Simulation summary

PBEsol run on rhombohedral GaIn₃P₄ (R3m) finished: formation energy = -0.23 eV atom⁻¹
PBE run on orthorhombic Ru₂Si₃WZr₃ (Amm2), under biaxial strain of +1.5% in the (100) plane, other dimensions fixed finished: DOS near E_F (about ±0.2 eV) = 0.387 states/eV per atom, E_strained − E_unstrained = 9.987 meV/atom, mean in-plane stress (negative in compression) = 6.303 GPa
PBE run on zinc-blende ZnSe (F-43m), -2% uniaxial strain along [111] finished: E_strained − E_unstrained = 2.492 meV/atom, axial stress under uniaxial loading (tensile positive) = -1.618 GPa
PBE run on orthorhombic HfO₄V (Cmmm) finished: DOS near E_F (about ±0.2 eV) = 0.537 states/eV per atom, spin polarization near the Fermi level = 100 %, maximum atom-resolved spin moment = 1.004 Bohr magnetons
SevenNet-0 (machine-learned potential) run on tetragonal NbO₆SnSr₂ (P4/mmm) finished: formation energy = -2.50 eV atom⁻¹
PBE run on orthorhombic O₉TeW₂ (Cmmm), -3.6% [100] uniaxial strain, lateral dimensions fixed finished: average distance from each atom to its closest neighbor = 1.894 Å, minimum distance from Te to its nearest neighbors = 1.907 Å, longest Te–neighbour distance in the first coordination sphere = 1.913 Å
PET-OMat-S (machine-learned potential) run on monoclinic Al₆Cu₃Mn₂Re (C2/m), uniaxial [001] strain of +4.5% finished: E_strained − E_unstrained = 7.490 meV/atom, axial stress under uniaxial loading (tensile positive) = 3.898 GPa
SCAN run on tetragonal BaMo₂O₆Sr (P4/mmm), under biaxial strain of -3.6% in the (001) plane, other dimensions fixed finished: DOS near E_F (about ±0.2 eV) = 0.314 states/eV per atom
PBE run on Ni3Cu3Sn2 (R-3m), at 5 GPa finished: DOS near E_F (about ±0.2 eV) = 0.416 states/eV per atom
PBEsol run on rhombohedral CdHgS₅Zn₃ (R3m), -1.5% isotropic strain within the (112̄0) plane finished: direction-averaged hole mass m_h (harmonic mean) = 0.395 m0, E_strained − E_unstrained = 3.574 meV/atom, mean in-plane stress (negative in compression) = -1.643 GPa
PBEsol run on MoS₄W, two-dimensional structure, uniaxial strain of +0.5% in the sheet plane, transverse to the shortest primitive vector finished: transverse in-plane strain ε_trans = -0.068 %
PBEsol run on cubic Ba₂CaO₆Os (Fm3̄m) (remark: not the ground state) finished: cell length a = 8.322 Å, crystal density = 6.926 g/cm³, average distance from each atom to its closest neighbor = 2.159 Å, minimum distance from Ba to its nearest neighbors = 2.946 Å, longest Ba–neighbour distance in the first coordination sphere = 2.946 Å; vs lab value: a = 8.359 Å (diffraction)
PBE run on B2 NiZn, uniaxial [001] strain of -3.6% finished: crystal density = 8.568 g/cm³, average distance from each atom to its closest neighbor = 2.501 Å, minimum distance from Ni to its nearest neighbors = 2.501 Å, longest Ni–neighbour distance in the first coordination sphere = 2.501 Å
PBEsol run on zincblende InP, -1.5% isotropic strain within the (001) plane finished: crystal density = 4.855 g/cm³, average distance from each atom to its closest neighbor = 2.530 Å, minimum distance from P to its nearest neighbors = 2.530 Å, longest P–neighbour distance in the first coordination sphere = 2.530 Å, ε_zz (z normal to the (001) plane) = 1.659 %; vs lab value: unstrained InP (F-43m): density = 4.787 g/cm³ (300 K)
PBE run on orthorhombic HfNbO₈Zr₂ (Pmm2) (remark: doubtful: it includes the strain energy of another functional's geometry) finished: formation energy = -3.14 eV atom⁻¹
r²SCAN run on fluorite-type PtSn2 (Fm-3m) finished: DOS near E_F (about ±0.2 eV) = 0.306 states/eV per atom, average v_F = 9.626 10⁵ m/s